Calculated properties

At the HSE06 hybrid DFT level, Ce substituting for Ti (12-fold site) in Ti5Te4 (I4/m) (1 in 15) (remark: doubtful: it includes the strain energy of another functional's geometry) shows a substitution energy of 0.76 eV.
At the r2SCAN meta-GGA level, the Cd6Se5Te(10-10) surface (P31m) (13.1 Å thick film) shows a mean distance to the nearest neighbour of 2.633 Å, a distance between the film's outermost nuclei of 11.42 Å and a shortest distance between two atoms of 2.570 Å.
At the r2SCAN meta-GGA level, a Ge dopant on an In site in GaInMgO4 (Imma) (1 of 4 replaced) shows a lattice constant a of 6.017 Å, a lattice constant b of 6.123 Å, a lattice constant c of 8.487 Å, a mean distance from the doped site to its 6 nearest neighbours of 1.961 Å and a change in volume per atom of -1.395 %.
At the HSE06 hybrid DFT level, Si substituting for As in In7As2Sb5 (C2/m) (1 in 6) shows a density of states within about 0.4 eV of the Fermi level of 0.453 states/eV per atom.
At the BLYP level, the In3Cu2Au3Pd(10-10) surface (P-62m) (19.8 Å thick film) shows a work function of 4.30 eV.
According to PET-OMAD-S (machine-learned potential), a neutral Ti vacancy (site 6 of 7) in WTi7Si5Ge3 (Pm) (32-atom cell, from the pure elements) has a defect formation energy of 2.16 eV.
At the optB88-vdW level, a neutral missing Se atom (site 2 of 4) in Pt2SnHfSe8 (C2/m) (periodic cell with 24 atoms) shows a density of states within about 0.4 eV of the Fermi level of 0.282 states/eV per atom.
According to DFT (PBEsol), a C dopant on an O site (site 2 of 8) in triclinic TaBiO4 (dopant: C, 6.25%) (remark: doubtful: two programs disagree under PBEsol) has a largest spin moment on one atom of 0.961 μB.
Experimentally, Tl2CdGeSe4 (I-42m) has a band gap of 1.52 eV (polycrystal, 300 K, optical absorption). At the r2SCAN0 level, Tl2CdGeSe4 (I-42m) shows a calculated band gap of 2.14 eV.
At the HSE06 hybrid DFT level, the ZnCrZr2(110) surface (P4/mmm) (9.2 Å thick film) shows a density of states within about 0.2 eV of the Fermi level of 0.529 states/eV per atom, a spin polarisation near the Fermi level of -19.51 % and a largest spin moment on one atom of 3.646 μB.
According to DFT (PBEsol), a (100) film of BaCoNiP2 (about 8 Å thick, with Eu for the outermost Ba) has a work function of 4.16 eV.
At the BLYP level, Ru6Nb2TaTi3 (P-3m1) shows a density of states within about 0.4 eV of the Fermi level of 1.193 states/eV per atom.
At the DFT (PBEsol) level, a Fe dopant on a Ni site in Ga2NiCo2IrMn2 (P-4m2) (1 of 4 replaced) shows a lattice constant a of 4.078 Å, a lattice constant c of 5.754 Å, a mean distance from the doped site to its 8 nearest neighbours of 2.445 Å and a change in volume per atom of -0.521 %.
According to HSE06+D3, an isolated sheet of SnMgSi2O6 (R3) (3L) has a calculated band gap of 2.53 eV.
At the r2SCAN+D3(BJ) level, a K dopant on a Rb site in AlRbCs2Cl6 (Fm-3m) (1 of 4 replaced) shows a substitution energy of -0.15 eV.
According to HSE06 hybrid DFT, Mg6Sb2N (Fm-3m) has an energy of formation of -0.43 eV per atom.
At the HSE06 hybrid DFT level, the VNbTa3(010) surface (C2/m) (4.5 Å thick film) shows a work function of 4.55 eV.
At the HSE06 hybrid DFT level, a Pt dopant on a Pd site (site 3 of 3) in Pd3HfTe7Se (P3m1) (1 of 9 replaced) shows a density of states within about 0.4 eV of the Fermi level of 0.343 states/eV per atom.
At the HSE06 hybrid DFT level, a Zr dopant on a Sn site in kesterite-type SnZnCu2Se4 (1 of 5 replaced) (remark: doubtful: it includes the strain energy of another functional's geometry) shows a substitution energy of -2.23 eV.
According to optB86b-vdW, neutral As on the Ga site (site 4 of 4) in AlGa4As5 (Cm) (30-atom cell, μ_i = μ_i(pure element)) (remark: doubtful: it includes the strain energy of another functional's geometry) has a defect formation energy of 2.11 eV.
At the DFT (PBEsol) level, the Co3Fe2(0001) surface (R-3m) (4.0 Å thick film) shows a mean distance to the nearest neighbour of 2.279 Å, a distance between the film's outermost nuclei of 2.951 Å and a shortest distance between two atoms of 2.249 Å.
According to MACE-MPA-0+D3(BJ) (machine-learned potential), In substituting for Ge in Mg3ZnGe2O8 (R-3m) (1 in 4) has a substitution energy of 1.91 eV.
According to r2SCAN+SOC, Sc3GeTe2 (Fddd) (remark: doubtful: it includes the strain energy of another functional's geometry) has an energy of formation of -1.28 eV per atom.
At the DFT (PBEsol) level, a thin film exposing the (001) face of PdTiP (~11 Å thick, indexed on the ordered crystal's axes, outermost Ti replaced by Zr) shows a density of states within about 0.2 eV of the Fermi level of 0.743 states/eV per atom.